{"compound": "Nb2SrO4", "space_group": "Pbcm, orthorhombic", "method": "r²SCANh", "calculated smallest valence-to-conduction band separation at the same k-point [eV]": 2.29, "calculated band gap including spin-orbit coupling [eV]": 1.92, "density ρ [g/cm3]": 5.99, "E_compound − E_competing phases [meV/atom]": 22}
{"compound": "praseodymium orthotantalate", "space_group": "C2/c, monoclinic", "method": "HSE", "remark": "4f levels left out", "calculated smallest valence-to-conduction band separation at the same k-point [eV]": 5.86}
{"compound": "arsenic triselenide", "space_group": "C2/m, monoclinic", "expt.": "As2Se3 (phase not stated): smallest direct gap = 2.0 eV (single crystal, 300 K, optical absorption)", "method": "HSE", "calculated smallest valence-to-conduction band separation at the same k-point [eV]": 1.14}
{"compound": "AlYTeO6", "space_group": "P312, trigonal", "method": "HSE", "calculated smallest valence-to-conduction band separation at the same k-point [eV]": 5.96, "calculated band gap including spin-orbit coupling [eV]": 5.67, "density ρ [g/cm3]": 5.31, "E_compound − E_competing phases [meV/atom]": -22}
{"compound": "Cd5LiAs3Se", "space_group": "Ibca, orthorhombic", "method": "HSE", "calculated smallest valence-to-conduction band separation at the same k-point [eV]": 0.54}
{"compound": "Sb2OSe2", "space_group": "C2/m", "method": "HSE06+D3", "calculated smallest valence-to-conduction band separation at the same k-point [eV]": 1.31, "calculated band gap including spin-orbit coupling [eV]": 1.19, "density ρ [g/cm3]": 6.28, "E_compound − E_competing phases [meV/atom]": 8}
{"compound": "CsYCoS3", "space_group": "Cmcm", "method": "HSE", "calculated smallest valence-to-conduction band separation at the same k-point [eV]": 2.58}
{"compound": "β-calcium tetraborate", "method": "HSE", "calculated smallest valence-to-conduction band separation at the same k-point [eV]": 8.93}
{"compound": "Mn2Ni3Mg8O13", "space_group": "P1, triclinic", "method": "r²SCAN+U", "calculated smallest valence-to-conduction band separation at the same k-point [eV]": 2.80}
{"compound": "ScSbO4", "space_group": "Pnc2, orthorhombic", "method": "HSE", "calculated smallest valence-to-conduction band separation at the same k-point [eV]": 4.38}
{"compound": "Ag3SbS4", "space_group": "Pmn21, orthorhombic", "method": "HSE", "calculated smallest valence-to-conduction band separation at the same k-point [eV]": 1.19}
{"compound": "α-nickel(II) sulfide", "method": "HSE", "calculated smallest valence-to-conduction band separation at the same k-point [eV]": 2.55}
{"compound": "Zn2MgAs2", "space_group": "Ibca, orthorhombic", "method": "HSE", "calculated smallest valence-to-conduction band separation at the same k-point [eV]": 1.26}
{"compound": "TiO2-II", "space_group": "Pbcn", "expt.": "density = 4.33 g/cm³ (columbite TiO2-II); TiO2 (anatase, I41/amd): smallest direct gap = 3.98 eV (experiment quoted from earlier work)", "method": "HSE", "calculated smallest valence-to-conduction band separation at the same k-point [eV]": 4.30, "density ρ [g/cm3]": 4.37, "E_compound − E_competing phases [meV/atom]": 29}
{"compound": "LaGeAsO6", "space_group": "P312, trigonal", "method": "HSE", "calculated smallest valence-to-conduction band separation at the same k-point [eV]": 6.18, "calculated band gap including spin-orbit coupling [eV]": 5.94, "density ρ [g/cm3]": 5.77, "E_compound − E_competing phases [meV/atom]": 38}
{"compound": "ordered MgTe0.5S0.5", "space_group": "R3m, rhombohedral", "method": "HSE", "calculated smallest valence-to-conduction band separation at the same k-point [eV]": 2.35, "calculated band gap including spin-orbit coupling [eV]": 2.05}
{"compound": "AgTmGeTe3", "space_group": "P3m1, trigonal", "method": "HSE", "remark": "4f levels left out", "calculated smallest valence-to-conduction band separation at the same k-point [eV]": 1.81, "calculated band gap including spin-orbit coupling [eV]": 0.95}
{"compound": "Ni13Zn3O16", "space_group": "P4/mmm, tetragonal", "method": "r²SCAN+U", "calculated smallest valence-to-conduction band separation at the same k-point [eV]": 2.62}
{"compound": "AgAl3As2Se2", "space_group": "P-4m2", "method": "r²SCAN", "calculated smallest valence-to-conduction band separation at the same k-point [eV]": 1.66}
{"compound": "ScHgCsSe3", "space_group": "Cmcm, orthorhombic", "method": "HSEsol", "calculated smallest valence-to-conduction band separation at the same k-point [eV]": 2.23, "calculated band gap including spin-orbit coupling [eV]": 2.13, "density ρ [g/cm3]": 5.92, "E_compound − E_competing phases [meV/atom]": 29}
{"compound": "Li2YScC2", "space_group": "R3m", "method": "HSEsol", "calculated smallest valence-to-conduction band separation at the same k-point [eV]": 1.51, "density ρ [g/cm3]": 3.52, "E_compound − E_competing phases [meV/atom]": 80}
{"compound": "Cs2Se2S", "space_group": "Pmc21", "method": "HSE", "calculated smallest valence-to-conduction band separation at the same k-point [eV]": 1.90, "calculated band gap including spin-orbit coupling [eV]": 1.85}
{"compound": "CuAgSb2S4", "space_group": "P21/m, monoclinic", "method": "HSE", "calculated smallest valence-to-conduction band separation at the same k-point [eV]": 1.61}
{"compound": "TlSe-type In0.5Ga0.5Se", "method": "HSE", "calculated smallest valence-to-conduction band separation at the same k-point [eV]": 0.17}
{"compound": "KInSb4", "space_group": "C2", "method": "r²SCAN+rVV10", "calculated smallest valence-to-conduction band separation at the same k-point [eV]": 1.40}
{"compound": "Sn2Ca6NF", "space_group": "Fm-3m, cubic", "method": "HSE", "calculated smallest valence-to-conduction band separation at the same k-point [eV]": 0.61}
{"compound": "CsBaSb", "space_group": "P4/nmm", "method": "HSE", "calculated smallest valence-to-conduction band separation at the same k-point [eV]": 1.58, "calculated band gap including spin-orbit coupling [eV]": 1.47}
{"compound": "Na2InAlSn4", "space_group": "P21", "method": "HSE", "calculated smallest valence-to-conduction band separation at the same k-point [eV]": 0.96}
{"compound": "Bi2Ti2O7", "space_group": "P41212", "expt.": "Bi2Ti2O7 (Fd-3m): band gap = 3.0 eV", "method": "HSE", "calculated smallest valence-to-conduction band separation at the same k-point [eV]": 3.83}
{"compound": "GdAu3O6", "space_group": "R-3", "method": "HSE", "calculated smallest valence-to-conduction band separation at the same k-point [eV]": 2.81, "calculated band gap including spin-orbit coupling [eV]": 2.69}
{"compound": "Mg4MnTe4S", "space_group": "I-4", "method": "HSE", "calculated smallest valence-to-conduction band separation at the same k-point [eV]": 3.22, "calculated band gap including spin-orbit coupling [eV]": 3.04}
{"compound": "Fe6GeTe4Se4", "space_group": "C222", "method": "r²SCAN", "calculated smallest valence-to-conduction band separation at the same k-point [eV]": 0.49}